DFT results

Q: What does r2SCAN give for Zn2Y3Si in P4/mmm (on the lattice of Y3Zn2Ga)?
A: The calculated band gap is 0.00 eV.

Q: What does LDA give for Ga6P3SbAs2 in Cm (remark: doubtful: the gap is so narrow that the bands may be inverted)?
A: The hole mass (harmonic mean over directions) is 0.126 m_e.

Q: What does LDA give for MgZrPdAg in F-43m?
A: The calculated band gap is 0.00 eV.

Task: estimate the HSE06+D3(BJ) result for In2N in R-3m (remark: without LO-TO splitting).
Answer: highest zone-center phonon 359 cm-1

Q: What does PBEsol give for SiGe in P6_3mc?
A: The volume is 21.2 Å³/atom.

Task: estimate the HSEsol result for Ga2ZnAgLa in I-4m2.
Answer: density of states within about 0.2 eV of the Fermi level 0.317 states/eV per atom

Q: What does evGW@r2SCAN give for Ga3InSe4I4 in P1?
A: The calculated band gap is 3.13 eV.

Q: What does GW (G0W0 from HSE06) give for KTaF6 in R-3m?
A: The calculated band gap is 11.24 eV.

Task: estimate the r2SCAN result for AlZnSc2 in P4/mmm (+1% biaxial strain in the (110) plane).
Answer: lowest optical phonon at the zone centre (negative if imaginary) 148.7 cm⁻¹

Q: What does PBEsol give for Cs4AuHCl2 in P2/m (+0.5% uniaxial strain along [010])?
A: The calculated band gap is 2.26 eV.

Task: estimate the HSE06 result for TiGe3C4 in R3m.
Answer: calculated band gap 1.58 eV

Q: What does r2SCAN+D3(BJ) give for Ga2AgY3 in P4/mmm (on the lattice of Sc3AgGa2)?
A: The calculated band gap is 0.00 eV.

Task: estimate the r2SCAN+SOC result for Al3Hf6CN2 in C2/m.
Answer: volume 15.9 Å³/atom

Task: estimate the r2SCAN result for Ga3MgCa in I-4m2.
Answer: volume 20.6 Å³/atom

Q: What does PBEsol give for CsMgBr3 (cesium magnesium bromide) in P6_3/mmc?
A: The lowest optical phonon at the zone centre (negative if imaginary) is 29.65 cm⁻¹.

Q: What does WC give for NbK3SeTe3 in R3m?
A: The calculated band gap is 1.04 eV.

Q: What does HSE06 give for Zn2ScLa in P4/mmm?
A: The density of states within about 0.2 eV of the Fermi level is 0.792 states/eV per atom and the mean Fermi velocity is 3.348 10⁵ m/s.

Task: estimate the PET-OMat-S (machine-learned potential) result for Ni2Ti in Fd-3m.
Answer: shear modulus (Hill average) 90.73 GPa, Young's modulus (Hill average) 233.6 GPa, elastic constant C11 273.1 GPa, elastic constant C12 137.9 GPa, elastic constant C44 110.5 GPa and Poisson's ratio (Hill average) 0.287

Task: estimate the mBJ result for Be2Cd3S4Se in R3m.
Answer: hole mass (harmonic mean over directions) 0.557 m_e

Q: What does r2SCAN give for CuIrW2 in Fmmm?
A: The density of states within about 0.4 eV of the Fermi level is 0.883 states/eV per atom.

Q: What does PET-MAD-S 1.6 (machine-learned potential) give for CaPd2As2P2 in Immm?
A: The highest zone-centre vibration of the computed cell is 417.9 cm⁻¹.

Task: estimate the r2SCAN result for HfBa2S4 in I4/mmm (-2.25% biaxial strain in the (001) plane, other dimensions held).
Answer: lowest optical phonon at the zone centre (negative if imaginary) 63.27 cm⁻¹

Task: estimate the PBEsol result for Rh6MoW in P-6m2.
Answer: bulk modulus 314 GPa

Task: estimate the HSE06 result for CrHfSi2C4 in P3m1 (on the lattice of HfTaSi2C4).
Answer: magnetic moment 0.25 μB/atom

Task: estimate the r2SCAN+SOC result for η-Sn4Au in Ccce.
Answer: volume 25.4 Å³/atom
Experiment gives Sn4Au (Aea2) a volume of 24.84 Å³/atom (diffraction).

Q: What does r2SCANh give for CdHgZn4S6 in P3m1?
A: The calculated band gap is 1.80 eV.

Q: What does LDA give for LaCaS2 in P4/mmm?
A: The density of states within about 0.2 eV of the Fermi level is 0.326 states/eV per atom and the mean Fermi velocity is 7.038 10⁵ m/s.

Task: estimate the PBEsol result for Mg3Zn2O5 in I4/mmm (remark: without LO-TO splitting).
Answer: highest zone-center phonon 608 cm-1

Q: What does r2SCAN give for TaScO2 in R3m (on the lattice of ScTaN2)?
A: The density of states within about 0.2 eV of the Fermi level is 0.483 states/eV per atom, the mean Fermi velocity is 2.781 10⁵ m/s, the Drude plasma energy (mean over directions) is 3.564 eV, the Drude plasma energy (in the basal plane) is 3.650 eV, the Drude plasma energy (along c) is 3.386 eV and the resistivity times mean free path, ρλ (mean over directions) is 14.72 10⁻¹⁶ Ω m².

Q: What does mBEEF give for MoRuIrO6 in P3m1 (-1% biaxial strain in the (0001) plane)?
A: The magnetic moment is 0.22 μB/atom.

Q: What does PBEsol give for BaCaW2S8 in I-4?
A: The volume is 25.4 Å³/atom.

Q: What does r2SCAN give for PbSnK2F6 in Pm?
A: The formation energy is -2.68 eV/atom.